Simulation summary

Within r2SCAN, ordered Ge₀.₅Si₀.₅C (space group R3m, no. 160) (pressure: 4.5 GPa) is found to have a density of electronic states g(E) within roughly 0.2 eV on either side of the Fermi level of 0.165 states/eV per atom. Fe₂Mn₃Pt intermetallic (space group P-3m1, no. 164) (-2.4% (0001) biaxial strain) was studied in PET-OMat-S (machine-learned potential), where its V/N equals 12.1 Å3/atom. Within LDA, Zr₂NiAu intermetallic (space group Pmc2₁, no. 26) (remark: doubtful: it includes the strain energy of another functional's geometry) is found to have a ΔH_f of -0.48 eV/atom. the strontium zirconium antimonide SrZrSb₂ (space group R-3m, no. 166) was studied in r2SCAN+SOC, where its density of electronic states g(E) within roughly 0.2 eV on either side of the Fermi level equals 0.194 states/eV per atom. Within r2SCAN+rVV10, VBr2Cl (space group Ama2) (on the lattice of TiBr2Cl) is found to have a mean distance to the closest neighbouring atom of 2.435 Å and a mean bond length between the V site and its 6 nearest neighbours of 2.460 Å. In the lab, BaAgSb (P63/mmc) shows a volume of 30.99 Å³/atom (diffraction). BaAgSb (space group P-6m2) was studied in PBEsol, where its V/N equals 30.5 Å3/atom. Within PBEsol, MnGe (manganese monogermanide) (space group P2₁3, no. 198) (AFM ↑↑↓↓) is found to have a V/N of 12.5 Å3/atom. Within r2SCAN, the cobalt iron aluminum silicide Co₈Fe₄AlSi₃ (space group Pm-3m, no. 221) (+1.5% (001) biaxial strain) is found to have a net spin moment of 1.44 μB per atom. C₇Si₉ (space group R3m, no. 160) (pressure: 2 GPa) was studied in BEEF-vdW, where its calculated energy gap equals 0.00 eV. W₄ReMo₃Sn₄ intermetallic (space group Amm2, no. 38) (+0.75% (100) biaxial strain) was studied in PBEsol, where its V/N equals 18.5 Å3/atom. Within SevenNet-l3i5 (machine-learned potential), Cu2AsCl (space group P3m1) (at 4.5 GPa) is found to have a V/N of 16.8 Å3/atom. the lithium zinc oxide Li₁₀Zn₄O₉ (space group P4₂/nmc, no. 137) (+1.5% biaxial strain in (001), no Poisson relaxation) was studied in SG4, where its harmonic mean of the directional hole effective masses equals 1.652 m0.